DFT results

Compound; Space group; Case; Method; Volume per atom [Å3/atom]; measured
WMoS4; #160; biaxially strained by +1.2% in the (0001) plane; GFN1-xTB (tight binding); 17.5; -
NbWSe2Te2; #156; biaxially strained by -3% in the (0001) plane; PBE+D3(BJ); 21.5; -
ScPb2TaO6; #38; biaxially strained by +1% in the (001) plane; PBE; 14.4; -
Cd2SeTe; R3m; -; PET-OMat-S+D3(BJ) (machine-learned potential); 31.6; -
Ti3Cu2Al; #59; -; SevenNet-0 (machine-learned potential); 15.1; -
beta-NiGa; -; -; PBE+rVV10L; 12.3; volume = 12.09 Å³/atom (diffraction)
Hg2SSe; P3m1; -; PET-OMAD-S+D3(BJ) (machine-learned potential); 26.2; -
Na3Cu2; #123; at 2 GPa; PBEsol; 20.2; -
TiNbRh4Al2; #25; -; PBEsol; 14.4; -
L12 Pt3In; Pm-3m; -; MACE-MPA-0 (machine-learned potential); 16.7; volume = 15.86 Å³/atom (diffraction)
InSe; R3m; -; LDA; 28.2; -
Ge3Si8C; #8; -; PBEsol; 19.8; -